Ca3Fe3O8 (P2/m) was studied in r2SCAN+U, where its volume equals 11.5 Å³ per atom. Hf3Si (Pm-3m) was studied in GGA-PBE, where its volume equals 19.5 Å³ per atom. Ca2CrTaO6 (P21/c) was studied in r2SCAN+U, where its volume equals 11.5 Å³ per atom. Experimentally, RbMnBr3 (P63/mmc) has a volume of 31.55 Å³/atom (diffraction). Within r2SCAN+U, RbMnBr3 (Cmcm) is found to have a volume of 30.2 Å³ per atom. As measured, KSbO3 (R-3) has a volume of 15.11 Å³/atom (diffraction). Within r2SCAN+rVV10, cubic KSbO3 (Fd-3m) is found to have a volume of 14.3 Å³ per atom. hexagonal barium antimonide BaSb (P63/mmc) was studied in r2SCAN+rVV10, where its volume equals 42.1 Å³ per atom. Within HSE06, rhombohedral intermetallic Sc2PtHgSn2 (R3m) is found to have a volume of 22.8 Å³ per atom. As measured, Pa (I4/mmm) has a volume of 24.94 Å³/atom (diffraction). Pa (I4/mmm) was studied in r²SCAN, where its volume equals 24.5 Å³ per atom. IrCuGe (Fdd2) was studied in r²SCAN, where its volume equals 13.5 Å³ per atom. Within r²SCAN, Mn2VF6 (C2/m) is found to have a volume of 12.8 Å³ per atom. Within r2SCAN+U, triclinic lithium iron oxide Li9Fe5O14 (P1) is found to have a volume of 10.7 Å³ per atom. Within r²SCAN, hexagonal chromium nickel phosphide CrNiP (P-62m) is found to have a volume of 11.9 Å³ per atom.